Calculated properties

Calculations on YbAl2 (ytterbium dialuminide) (Fd-3m) with rVV10 yield an atomic volume of 20.1 Å³/atom.
In the lab, Ba3Dy2P4S16 (Pbcn) shows a volume of 24.72 Å³/atom (293 K, diffraction). Calculations on Ba3Dy2P4S16 (Pbcn) with PBE+D3 yield an atomic volume of 24.2 Å³/atom.
In the lab, Ba2ZnWO6 (Fm-3m) shows a volume of 13.37 Å³/atom (diffraction). Calculations on Ba2ZnWO6 (Fm-3m) with vdW-DF-cx yield an atomic volume of 13.3 Å³/atom.
When Li2In2SiSe6 (Cc) is measured, the volume is 25.07 Å³/atom (296 K, diffraction). Calculations on Li2In2SiSe6 (Cc) with DFT (LDA) yield an atomic volume of 23.8 Å³/atom.
Experiment gives BPO4 (I-4) a volume of 10.38 Å³/atom (diffraction). With BEEF-vdW, we obtain for cristobalite-type boron orthophosphate (I-4) an atomic volume of 10.8 Å³/atom.
Calculations on CaZnOS (calcium zinc oxysulfide) (P63mc) with r2SCANh yield an atomic volume of 17.2 Å³/atom.
Experimentally, PtAs2 (Pa-3) has a volume of 17.70 Å³/atom (diffraction). With DFT (LDA), we obtain for PtAs2 (Pa-3) an atomic volume of 17.5 Å³/atom.
In experiments on GeSe (Pnma), the volume is 22.57 Å³/atom (diffraction). Calculations on orthorhombic germanium(II) selenide with OFR2 yield an atomic volume of 23.1 Å³/atom.
With r2SCAN+rVV10, we obtain for V2GeC (P63/mmc) an atomic volume of 11.6 Å³/atom.
As measured, P4S3 (Pnma) has a volume of 24.29 Å³/atom (diffraction). With revTPSS, we obtain for α-P4S3 (Pnma) (remark: it relaxed far from the starting structure) an atomic volume of 41.9 Å³/atom.
With HSEsol, we obtain for B20 cobalt monosilicide an atomic volume of 10.2 Å³/atom.
Experimentally, Cu3SbSe3 (Pnma) has a volume of 20.70 Å³/atom (diffraction). Calculations on Cu3SbSe3 (Pnma) with revPBE yield an atomic volume of 22.0 Å³/atom.